Computed values

At the DFT-PBE level, Al4CdZnO8 in F-43m, #216 shows a longitudinal acoustic velocity (polycrystalline average) of 7.760 km s⁻¹, a polycrystalline shear wave velocity of 4.081 km s⁻¹ and a Debye characteristic temperature from elastic data of 623.5 K. According to DFT-PBEsol, the (010) surface of NbTi2N3 in Immm, #71 (6.5 Å film) has a density of states within about 0.2 eV of the Fermi energy of 0.420 states/eV per atom. At the rev-vdW-DF2 level, an ultrathin sheet of ScSbSe2Te in R3m, #160 (1 layer) shows an energy of cleavage of 0.5 J/m^2. In the lab, NaCl (Fm-3m) shows an ionisation energy of 9 eV. At the LAK level, the (110) surface of rock-salt NaCl (7.9 Å film) shows an ionization potential of 6.7 eV. At the DFT-PBE level, the (101) surface of ZnMgO2 in I41/amd, #141 (7.7 Å film) shows a surface formation energy of 1.2 J/m^2. At the DFT (LDA) level, an ultrathin sheet of Cu2STe in P4mm, #99 (2 layers) shows a density of states within about 0.2 eV of the Fermi energy of 0.598 states/eV per atom. According to DFT-PBE, the (110) surface of zinc-blende indium monobismuthide (14.5 Å film) has a surface formation energy of 0.3 J/m^2. At the DFT-PBEsol level, the (110) surface of chalcopyrite AgAlSe2 in I-42d (6.4 Å film) shows a CBM depth below vacuum of 4.4 eV. Experimentally, bulk GaSe (P-6m2) has a smallest direct gap of 2.13 eV (10 K, quoted from Cingolani 1988). At the r2SCAN+D3(BJ) level, an ultrathin sheet of epsilon-gallium(II) selenide (2 layers) shows a calculated minimum vertical band gap of 1.995 eV. At the DFT-PBEsol level, GaIn2Sb3 in P3m1, #156 (under +2% of biaxial strain in the (0001) plane ({111} on the underlying cubic axes)) (remark: doubtful) shows a density of states within about 0.4 eV of the Fermi energy of 0.067 states/eV per atom. At the DFT-PBE level, the (110) surface of zinc-blende indium(III) nitride (7.1 Å film) shows an ionization potential of 5.3 eV. According to DFT-PBEsol, the (001) surface of monoclinic AlGaO3 in C2/m, #12 (16.7 Å film) has a mean nearest-neighbor separation of 1.796 Å, an extent of the slab's atomic coordinates along the surface normal of 15.66 Å and a shortest interatomic distance d_min of 1.739 Å. According to DFT-PBEsol, Zn2CaAs2 in P-3m1, #164 has a calculated minimum vertical band gap of 0.318 eV. According to DFT-PBEsol, the (010) surface of InGaAlP3 in Cm (3.9 Å film) has a calculated electronic band gap of 1.9 eV. According to DFT-PBEsol, the (11-20) surface of CdPbS2 in R-3m, #166 (6.0 Å film) has a mean nearest-neighbor separation of 2.591 Å, an extent of the slab's atomic coordinates along the surface normal of 4.096 Å and a shortest interatomic distance d_min of 2.454 Å. At the DFT (LDA) level, the (010) surface of In2Te2S in Cm (6.4 Å film) shows a CBM depth below vacuum of 4.3 eV. At the DFT (r2SCAN) level, GeSi2C2Sn in I-4m2, #119 shows a density of states within about 0.2 eV of the Fermi energy of 0.105 states/eV per atom. According to GFN1-xTB (tight binding), TaNbW2SSe7 in Pm has a compression modulus of 55 GPa. When HfC (Fm-3m) is measured, the work function is 3.47 eV (298 K). At the DFT (LDA) level, the (110) surface of rock-salt hafnium monocarbide in Fm-3m, #225 (19.4 Å film) shows a WF of 3.9 eV. According to DFT-PBEsol, Fe2KAs2 in I4/mmm, #139 has a density of states within about 0.4 eV of the Fermi energy of 0.770 states/eV per atom, an electron spin polarization in an energy window around EF of -54.04 % and a largest atomic spin magnetic moment of 0.811 μB. According to DFT-PBE, Bi on the Ge site (Bi_Ge) (site 5 of 6) in Ge6SiC in P3m1, #156 (1 in 24) has a unit-cell edge length a of 3.906 Å, a lattice parameter c of 12.76 Å, an average distance from the impurity site to the 4 nearest atoms of 2.661 Å and a per-atom volume change ΔV/V0 of 3.032 %. At the rev-vdW-DF2 level, an ultrathin sheet of MoWS4 in Pmmn, #59 (2 layers) shows a hole conductivity effective mass (directional harmonic mean) of 1.097 m₀. In experiments on NaI (Fm-3m), the electron affinity is 1.5 eV. According to DFT-PBEsol, the (110) surface of NaI in Fm-3m (4.5 Å film) has a CBM depth below vacuum of 2.3 eV. According to MACE-MPA-0 (machine-learned potential), B on the Ga site (B_Ga) in AlGaN2 in Pmc21, #26 (1 in 8) has a ΔE_sub of 0.6 eV.